{"formula": "GaGeSb", "sg": "R-3m", "xc": "MACE-MPA-0 (machine-learned potential)", "remark": "without LO-TO splitting", "ω_max(Γ) [cm-1]": 238}
{"formula": "AcLuS₃", "sg": "Cmcm", "case": "fixed AcLuSe₃ cell", "xc": "r2SCAN", "remark": "without LO-TO splitting", "ω_max(Γ) [cm-1]": 287}
{"formula": "Ca2ZrMnO6", "sg": "Fm-3m", "xc": "HSE06", "remark": "not the ground state; without LO-TO splitting", "ω_max(Γ) [cm-1]": 898}
{"formula": "CsAgH₂I₄", "sg": "I422", "case": "fixed CsKH₂I₄ cell", "xc": "PBEsol", "remark": "without LO-TO splitting", "ω_max(Γ) [cm-1]": 757}
{"formula": "MoMgZn2", "sg": "P4/mmm", "xc": "PET-OMat-S (machine-learned potential)", "remark": "without LO-TO splitting", "ω_max(Γ) [cm-1]": 233}
{"formula": "Rb5BrI4", "sg": "I4/mmm", "xc": "PBEsol", "remark": "without LO-TO splitting", "ω_max(Γ) [cm-1]": 99}
{"formula": "ZrGaCd2", "sg": "I4/mmm", "case": "on the lattice of ZrGaTl2", "xc": "HSE06", "remark": "without LO-TO splitting", "ω_max(Γ) [cm-1]": 163}
{"formula": "Zr₆PtPd", "sg": "Pm-3", "xc": "EAM (force field)", "remark": "without LO-TO splitting", "ω_max(Γ) [cm-1]": 292}
{"formula": "NaBaSrO₆I", "sg": "R3", "xc": "MACE-MPA-0 (machine-learned potential)", "remark": "without LO-TO splitting", "ω_max(Γ) [cm-1]": 631}
{"formula": "CaRu₂P₂", "sg": "I4/mmm", "case": "fixed CaCo₂P₂ cell", "xc": "PBEsol", "remark": "without LO-TO splitting", "ω_max(Γ) [cm-1]": 476}
{"formula": "Cs₂MgSnCl₆", "sg": "Fm-3m", "xc": "PET-MAD-S 1.6 (machine-learned potential)", "remark": "without LO-TO splitting", "ω_max(Γ) [cm-1]": 269}
{"formula": "Al₂B₃N₅", "sg": "R3m", "case": "under biaxial strain of -2.25% in the (0001) plane", "xc": "r2SCAN", "remark": "without LO-TO splitting", "ω_max(Γ) [cm-1]": 1241}
{"formula": "full-Heusler MnCo₂Si", "xc": "MACE-MPA-0 (machine-learned potential)", "remark": "without LO-TO splitting", "ω_max(Γ) [cm-1]": 315}
{"formula": "LaTaO₄", "sg": "Cmc2₁", "case": "uniaxial strain ∥ [010]: -1%", "xc": "PBEsol", "remark": "without LO-TO splitting", "ω_max(Γ) [cm-1]": 816, "lab value": "unstrained LaTaO4 (P21/c): highest zone-centre phonon = 832 cm⁻¹ (polycrystal, 97.5% dense, infrared reflectivity fit)"}
{"formula": "Li₃BrICl", "sg": "Cc", "xc": "PBEsol", "remark": "without LO-TO splitting", "ω_max(Γ) [cm-1]": 370}
{"formula": "ScRh₂PtB", "sg": "P4/mmm", "xc": "r2SCAN", "remark": "without LO-TO splitting", "ω_max(Γ) [cm-1]": 619}